| Crystal | Space group | System | Theory | Result | measured |
|---|---|---|---|---|---|
| ordered GeSe<sub>0.4</sub>Te<sub>0.6</sub> | R-3m | at 0.5 GPa | r2SCAN meta-GGA | lattice parameter a 4.116 angstrom; c 50.21 angstrom; ρ<sub>calc</sub> 6.113 g/cm³; mean NN distance 2.895 angstrom; distance from selenium to the closest atom in its first coordination shell 2.834 angstrom; maximum distance from Se to its first-shell neighbors 2.839 angstrom | - |
| MnFe5 | P-3m1 | -1.5% biaxial strain in the (0001) plane | GGA-PBEsol | lattice parameter a 3.874 angstrom; c 4.868 angstrom; ρ<sub>calc</sub> 8.769 g/cm³; mean NN distance 2.379 angstrom; distance from manganese to the closest atom in its first coordination shell 2.378 angstrom; maximum distance from Mn to its first-shell neighbors 2.434 angstrom | - |
| RbAgO (rubidium silver oxide) | I4/mmm | initialized in the I4/mmm phase | r2SCAN meta-GGA | lattice parameter a 10.05 angstrom; c 5.802 angstrom; ρ<sub>calc</sub> 4.748 g/cm³; mean NN distance 2.310 angstrom; minimum distance from Ag to any other atom 2.052 angstrom | a = 10.025, c = 5.67 Å |
| ordered AlP<sub>0.25</sub>As<sub>0.5</sub>Sb<sub>0.25</sub> | Pmm2 | - | GGA-PBE | lattice parameter a 4.097 angstrom; length of lattice vector b 8.214 angstrom; c 5.772 angstrom; ρ<sub>calc</sub> 3.509 g/cm³; mean NN distance 2.463 angstrom | - |
| epsilon-Cu<sub>3</sub>Sn | Pmmn | - | GGA-PBEsol | lattice parameter a 4.266 angstrom; length of lattice vector b 5.436 angstrom; c 4.773 angstrom; ρ<sub>calc</sub> 9.280 g/cm³; mean NN distance 2.597 angstrom | a = 4.32, b = 5.49, c = 4.74 Å (diffraction, on the paper's own axes), density 8.9 g/cm³ (orthorhombic Cu3Ti type) |
| Mg3ZnO4 | P3m1 | - | GGA-PBEsol | lattice parameter a 3.284 angstrom; c 10.18 angstrom; ρ<sub>calc</sub> 3.532 g/cm³; mean NN distance 1.976 angstrom; distance from oxygen to the closest atom in its first coordination shell 1.966 angstrom; maximum distance from O to its first-shell neighbors 1.998 angstrom | - |
| orthorhombic ZnSnN2 | Pna21 | - | r2SCAN meta-GGA | lattice parameter a 5.853 angstrom; length of lattice vector b 6.738 angstrom; c 5.482 angstrom; ρ<sub>calc</sub> 6.516 g/cm³; mean NN distance 2.052 angstrom | ZnSnN2 (Pna21): a = 5.954 Å (film, synchrotron XRD, on the paper's own axes) |
| Bi3SbS3Te3 | - | sheet | GGA-PBE | lattice parameter a 4.189 angstrom; length of lattice vector b 7.268 angstrom; mean NN distance 2.921 angstrom; z<sub>max</sub> − z<sub>min</sub> of the atomic positions 7.207 angstrom; distance from tellurium to the closest atom in its first coordination shell 3.001 angstrom; maximum distance from Te to its first-shell neighbors 3.059 angstrom | - |
| Mn<sub>3</sub>Fe<sub>3</sub>GaGe (manganese iron gallium germanide) | P4mm | (001)-plane biaxial strain: +1.5% | GGA-PBE | lattice parameter a 3.680 angstrom; c 7.217 angstrom; ρ<sub>calc</sub> 8.066 g/cm³; mean NN distance 2.565 angstrom; distance from manganese to the closest atom in its first coordination shell 2.572 angstrom; maximum distance from Mn to its first-shell neighbors 2.602 angstrom | - |
| TaOCl<sub>3</sub> | P4<sub>2</sub>/mnm | at 1.5 GPa | r2SCAN+D3(BJ) | lattice parameter a 10.58 angstrom; c 3.794 angstrom; ρ<sub>calc</sub> 4.743 g/cm³; mean NN distance 2.180 angstrom; ⟨d<sub>NN</sub>⟩ (Ta site, 2-fold coordination) 1.911 angstrom | - |
| MnGaAlO<sub>4</sub> (manganese gallium aluminum oxide) | Imma | - | PBE+U | lattice parameter a 5.851 angstrom; length of lattice vector b 6.067 angstrom; c 8.414 angstrom | - |
| LaLuF<sub>6</sub> (lanthanum lutetium fluoride) | P2/m | +2.4% uniaxial strain parallel to [010] | GGA-PBE | lattice parameter a 4.481 angstrom; length of lattice vector b 4.147 angstrom; c 6.950 angstrom; ρ<sub>calc</sub> 5.503 g/cm³; mean NN distance 2.266 angstrom; distance from lanthanum to the closest atom in its first coordination shell 2.241 angstrom | - |